Calculated properties

At the DFT-PBE level, Ir4GeSi (P-6m2) shows a density of 16.81 g/cm³, a mean distance to the nearest neighbour of 2.534 Å, a lattice constant a of 4.229 Å, a lattice constant c of 5.544 Å and a mean distance from the Ir site to its first shell of neighbours of 2.739 Å. At the PW91 level, half-Heusler MgAuSn (under uniaxial strain of +2.4% in the [110] direction) shows a calculated band gap of 0.00 eV. At the DFT-PBEsol level, Mg2LaTaO6 (R-3) (+2% biaxial strain in the (0001) plane) shows a mean electron effective mass of 0.77 m_e. At the GFN1-xTB (tight binding) level, ordered Si<sub>0.5</sub>Ge<sub>0.5</sub> (Pmma) (-2% (010) biaxial strain) shows a volume of 22.6 Å³/atom. According to DFT-r2SCAN, BaBiNiO<sub>4</sub> (Pnma) has a net magnetic moment of 0.00 μB/atom. At the DFT-PBEsol level, GaAlN2 (Pmc21) (-3% uniaxial strain along [010]) shows a static dielectric constant of 9.3. At the DFT-r2SCAN level, NbWMoSi<sub>6</sub> (Fmm2) (-2.4% (001) biaxial strain) shows a longest distance from Nb to its first shell of neighbours of 2.646 Å and a strain normal to the (001) plane of 0.722 %. According to MACE-MPA-0+D3(BJ) (machine-learned potential), InGa<sub>2</sub>AsSb<sub>2</sub> (Cm) has a bulk modulus of 51 GPa. According to DFT (LDA), SnS (P-6m2) (remark: without LO-TO splitting) has a highest zone-center phonon frequency of 145 cm-1. According to DFT-PBEsol, TaWCN (R3m) has a density of states within about 0.2 eV of the Fermi level of 0.317 states/eV per atom and a mean Fermi velocity of 6.744 10⁵ m/s. At the DFT-PBEsol level, SrMn<sub>2</sub>As<sub>2</sub> (P-3m1) (AFM, alternating (11-20) planes) shows a net magnetic moment of 0.00 μB/atom. According to GLLB-SC, tetragonal CaTiO<sub>3</sub> (I4/mcm) (under uniaxial strain of -1% in the [110] direction) (remark: doubtful) has a mean electron effective mass of 0.98 m_e. According to PET-OMat-S (machine-learned potential), BVSi<sub>2</sub> (R3m) has a volume of 12.5 Å³/atom. According to DFT-r2SCAN, rutile VO<sub>2</sub> (P4<sub>2</sub>/mnm) has a lowest optical phonon at the zone centre (negative if imaginary) of -292.9 cm⁻¹. At the DFT-PBEsol level, ordered Ga<sub>0.5</sub>Al<sub>0.5</sub>BN<sub>2</sub> (Cm) (+1.2% (001) biaxial strain) shows a volume of 8.4 Å³/atom. According to DFT-r2SCAN, BaIrAgIn2 (I4mm) has a volume of 25.4 Å³/atom. At the DFT-r2SCAN level, WRe3Se2Te6 (P3m1) shows a density of states within about 0.4 eV of the Fermi level of 0.392 states/eV per atom, a spin polarisation near the Fermi level of 60.20 % and a largest spin moment on one atom of 0.903 μB. According to DFT-PBE, ZrTa<sub>2</sub>C<sub>3</sub> (P2/m) (remark: doubtful: it includes the strain energy of another functional's geometry) has a formation energy of -0.79 eV/atom. According to MACE-MPA-0 (machine-learned potential), ordered Mg<sub>0.75</sub>Zn<sub>0.25</sub>O (P2<sub>1</sub>/m) has a formation energy of -2.49 eV/atom. In the lab, BiNbO4 (P-1) shows a band gap of 3.36 eV (powder, diffuse reflectance). According to DFT-PBE, BiNbO4 (Cmmm) has a calculated smallest direct gap of 1.281 eV. According to DFT-PBEsol, HfZr<sub>2</sub>Nb<sub>2</sub>C<sub>2</sub>N<sub>3</sub> (Imm2) (+2.4% [100] uniaxial strain, lateral dimensions fixed) has a mean distance to the nearest neighbour of 2.237 Å, a shortest distance from C to its first shell of neighbours of 2.201 Å and a longest distance from C to its first shell of neighbours of 2.340 Å. According to PET-OMAD-S (machine-learned potential), Ag<sub>3</sub>CuAl<sub>8</sub> (C222) (+1.6% (001) biaxial strain) has a volume of 16.8 Å³/atom. According to PET-OMat-S (machine-learned potential), Sc<sub>2</sub>In<sub>2</sub>YN<sub>5</sub> (R3m) has a volume of 12.8 Å³/atom. At the DFT-PBE level, InGaAsSb (Pmm2) (at 6 GPa) shows a lattice constant a of 4.207 Å, a lattice constant b of 4.248 Å, a lattice constant c of 6.016 Å, a density of 5.887 g/cm³, a mean distance to the nearest neighbour of 2.535 Å and a shortest distance from Ga to its first shell of neighbours of 2.479 Å.